r²SCAN run on Sn₆Cd₂SSe₅Te₂ [Pm], on the lattice of Sn6Ge2SSe5Te2 finished: m_h* (harmonic average over directions) = 0.637 m_e
PET-OMat-S (machine-learned potential) run on Ru₂NbZrSi₂ [Pm], +1% biaxial strain in the (010) plane finished: atomic volume = 15.6 Å^3/atom
PBE run on Zn₃SeTe₂ [C222] (remark: doubtful: the gap is so narrow that the bands may be inverted) finished: m_h* (harmonic average over directions) = 0.274 m_e
r²SCAN run on Ga₂InSc₂La₂N₇ [Imm2] finished: calculated E_g = 0.84 eV
LDA run on K2SeBr6 [Fm-3m], +2% uniaxial strain along [110] finished: atomic volume = 28.8 Å^3/atom; vs experiment: unstrained K2SeBr6 (Fm-3m): volume 30.91 Å³/atom (diffraction)
PBEsol run on InSe, 2D sheet finished: ionization energy = 6.01 eV
PBEsol run on hexagonal-diamond Ge [P63/mmc], -2.4% biaxial strain in the (10-10) plane finished: atomic volume = 22.2 Å^3/atom; vs experiment: unstrained Ge (Fd-3m): volume 22.63 Å³/atom (298 K, diffraction)
PBE run on GaAlO3 [R32], -3.6% biaxial strain in the (10-10) plane finished: elastic strain energy = 32.83 meV per atom, average in-plane stress (σ_xx + σ_yy)/2 (tensile > 0) = -15.73 GPa
r²SCAN+D3(BJ) run on Pb₃C₂Ge [P6₃mc] (remark: doubtful: it includes the strain energy of another functional's geometry) finished: ΔE_f = 1.17 eV/atom
PET-OMAD-S (machine-learned potential) run on MoTiN2 [P4/mmm] finished: bulk modulus = 299 GPa
SCAN run on Hf3Zr2N5 [C2/m], +4.5% biaxial strain in the (001) plane finished: density of electronic states g(E) within roughly 0.2 eV on either side of the Fermi level = 0.321 states/eV per atom
PBEsol run on beta-Si₃N₄ [P6₃/m], started as P63 finished: ρ_calc = 3.151 g/cc, mean distance to the closest neighbouring atom = 1.741 angstrom, lattice parameter a = 7.648 angstrom, lattice parameter c = 2.919 angstrom, shortest interatomic distance involving Si = 1.738 angstrom; vs experiment: density 3.1 g/cm³ (β, ceramic, hot-pressed), a = 7.586, c = 2.902 Å (β)
LDA run on ScPb2SbO6 [Fm-3m] finished: atomic volume = 12.9 Å^3/atom
WC run on NbScSe₃ [R-3], on the lattice of ScNbTe3 (remark: doubtful) finished: density of electronic states g(E) within roughly 0.2 eV on either side of the Fermi level = 0.788 states/eV per atom
PET-OMat-S (machine-learned potential) run on TiZrSi₂ [Pmn2₁], -1.5% uniaxial strain along [100] finished: atomic volume = 16.3 Å^3/atom
rVV10 run on PbAs₂Se₂Te₂ [R-3m] finished: ΔE_f = -0.19 eV/atom